Computed values

Crystal & Symmetry & System & Method & Remark & Result & lab value \\
\hline
GaMg2Ti & P4/mmm & - & MACE-MPA-0 (machine-learned potential) & - & wavenumber of the lowest-lying optical phonon at the Brillouin zone centre (negative if imaginary) 132.1 cm^-1 & - \\
GaN2Sc & Pmmn & - & GGA-PBEsol & without LO-TO splitting & highest-frequency Γ mode without LO–TO splitting 632 cm^-1 & - \\
fluorite-type CoSi2 & Fm-3m & -1% biaxial strain in the (001) plane & GGA-PBEsol & - & volume 12.4 Å^3/atom & unstrained CoSi2 (Fm-3m): volume = 12.87 Å³/atom (diffraction) \\
Pt2S4Se2Zr & Cm & - & rVV10 & doubtful: the cells may differ in a second way, such as a distortion that only some of them made, so their differences needn't come from the stated change & max. Γ phonon freq. (computed cell) 343.1 cm^-1; hole eff. mass (directional harmonic avg.) 0.800 m_0 & - \\
Pb5Se4Te & R3m & - & r²SCAN+SOC & - & CBM effective mass 0.69 m_0 & - \\
CSbTi6 & R-3 & - & r²SCAN & - & length of lattice vector a 8.005 Å; lattice constant c 7.021 Å; density ρ 5.382 g/cm3; average nearest-neighbor distance 2.186 Å & - \\
HfSe & I4_1md & using the HfS cell parameters & r²SCAN & - & average nearest-neighbor distance 2.599 Å; ⟨dNN⟩ (Se site, 6-fold coordination) 2.601 Å & - \\
Sr2CuI6 & C2/m & - & r²SCAN+rVV10 & - & wavenumber of the lowest-lying optical phonon at the Brillouin zone centre (negative if imaginary) -48.42 cm^-1 & - \\
NbNi2Sn & Fm-3m & - & r²SCAN & - & heat of formation -0.20 eV atom⁻¹ & - \\
Mo2NbSi6 & C222 & under biaxial strain of -1% in the (001) plane & r²SCAN+rVV10 & - & DOS within ~0.2 eV of EF 0.268 states/eV per atom; E_strained − E_unstrained 3.890 meV/atom; average in-plane stress (σxx + σyy)/2 (tensile > 0) -4.731 GPa & - \\
HfNbPtS6 & P3m1 & - & HSE06 & doubtful: it includes the strain energy of another functional's geometry & heat of formation -1.06 eV atom⁻¹ & - \\
Ga6NPSb4 & Pmm2 & - & GGA-PBEsol & - & volume 23.5 Å^3/atom & - \\
MoO4Sr & R-3m & using the SrUO4 cell parameters & r²SCAN & doubtful: two programs disagree under PBEsol; without LO-TO splitting & highest-frequency Γ mode without LO–TO splitting 761 cm^-1 & unstrained MoO4Sr (I41/a): highest zone-centre phonon = 887 cm⁻¹ (powder, Raman) \\
PtV & Pm-3m & - & GGA-PBEsol & - & volume 14.6 Å^3/atom & PtV (P4/mmm): volume = 14.08 Å³/atom (diffraction) \\
Mg2O4Si & I-42d & - & GGA-PBEsol & - & volume 11.0 Å^3/atom & Mg2O4Si (Pnma): volume = 10.37 Å³/atom (295 K, diffraction) \\
Pb2AlTaO6 & Fm-3m & - & WC & - & CBM effective mass 0.26 m_0 & - \\
SnV & P2_13 & - & LAK & - & DOS within ~0.2 eV of EF 0.657 states/eV per atom; structural energy difference relative to the P6/mmm form 221.0 meV/atom & - \\
FeIrTaZn & F-43m & - & HSE06 & doubtful & computed Eg^dir 1.179 eV & - \\
CdIn2MgPt2 & P-4m2 & - & r²SCAN & without LO-TO splitting & highest-frequency Γ mode without LO–TO splitting 242 cm^-1 & - \\
CoFe2Sn3 & Cmmm & - & PBEsol+DMFT & - & largest persistent d-electron local moment in the paramagnet 1.587 μB; maximum equal-time d-shell moment 2.198 μB; effective mass enhancement 3.443 & - \\
As2SiZn & R3m & - & LDA & - & wavenumber of the lowest-lying optical phonon at the Brillouin zone centre (negative if imaginary) 61.31 cm^-1 & - \\
Zn2Sn2AsSb3 & C2 & - & SevenNet-l3i5 (machine-learned potential) & - & volume 31.0 Å^3/atom & - \\
K2S2O5 & P21/m & -1.5% biaxial strain in the (001) plane & PET-MAD-S 1.6+D3(BJ) (machine-learned potential) & without LO-TO splitting & highest-frequency Γ mode without LO–TO splitting 1160 cm^-1 & - \\
Pd3Au & I4/mmm & -0.75% biaxial strain in the (100) plane & GGA-PBEsol & - & DOS within ~0.2 eV of EF 1.572 states/eV per atom; mean Fermi speed 2.446 10⁵ m/s; E_strained − E_unstrained 0.616 meV/atom; average in-plane stress (σxx + σyy)/2 (tensile > 0) -1.028 GPa & - \\